Experimentally, SbCl3F2 (I-4) has a volume of 25.94 Å³/atom (diffraction). According to r2SCAN+D4, antimony trichloride difluoride (I-4, no. 82) has a volume of 24 Å³ per atom. According to DFT-r2SCAN, Ni₂CuBe₃ (P6/mmm, no. 191) has a net moment of 0.0 μB per atom. As measured, CuBr2 (C2/m) has a volume of 25.58 Å³/atom (293 K, diffraction). According to r2SCAN+rVV10, copper(II) bromide (Pbca, no. 61) has a volume of 24 Å³ per atom. At the r2SCAN+U level, CoFeF₆ (P4₂nm, no. 102) shows a volume of 12 Å³ per atom.